DFT-HSE06 gives SrPO3 in I4/mmm, tetragonal a theoretical smallest direct gap of 3.499 eV and a median energy of the optical transitions of 8.646 eV.

DSH gives brownmillerite barium indium oxide (-1% uniaxial strain along [010]) a theoretical smallest direct gap of 3.102 eV. In the lab, Ba2In2O5 (Ima2) shows an optical gap of 2.94 eV (at an unstated temperature, by diffuse reflectance spectroscopy, on a polycrystal).